First-principles data

In₂Zr₈N₉ (space group P6̄m2) by r²SCAN → shear modulus G 86 GPa, Young's modulus E 218 GPa
InBrCl₂ (space group P4₂/mnm) by r²SCAN+rVV10 → conduction-band effective mass 0.43 m_e
(0001)-oriented C40 TaSi₂ surface by r²SCAN (remark: on (0001), next to Ta) → Ea(H₂* dissociation, r2SCAN) 0.14 eV, H₂ dissociation TS energy (r2SCAN) -0.46 eV
Zn₇Ge(SH)₈Cl₈ (space group P1) by r²SCAN → crystal density 2.63 g/cm^3, E_hull (compound itself excluded from the hull) 15 meV/atom, atomization energy per atom 2.86 eV atom⁻¹
Ga₄BN₅ (space group P4̄m2) by HSE06 → computed Eg^dir 3.56 eV
(001)-oriented ZrTiRh surface (space group Amm2) by r²SCAN → energy of adsorption of H₂O (r²SCAN meta-GGA) -1.03 eV, energy of adsorption of NH₃ (r²SCAN meta-GGA) -1.12 eV, r2SCAN adsorption energy difference (H₂O minus NH₃) 0.10 eV
Zn7Sn(SH)8Cl8 (space group P1), (011) surface by r²SCAN (remark: perhaps lowered by a distortion) → surface formation energy 0.21 J m⁻²
BaLa₂O₄ (space group Cmc2₁) by r²SCAN+rVV10 → magnetic moment per atom 0.00 μB/atom
Ba₂(SO₄)₂·H₂O (space group P3₁) by HSEsol → formation enthalpy -2.15 eV atom⁻¹
antiferrodistortive SrTiO₃ by r²SCAN → volume per atom 11.9 Å³/atom [expt.: volume = 11.84 Å³/atom (diffraction)]
Sr3Pt2 (space group R-3), (0001) surface by r²SCAN+rVV10 → work function Φ 2.56 eV
Os4ZnAl6Si (space group P21) by an optimally tuned hybrid (PBE-based) → tuned fraction of short-range exact exchange 6.8 %, quadratic spread of the Wannier function used to tune the functional 2.58 Å²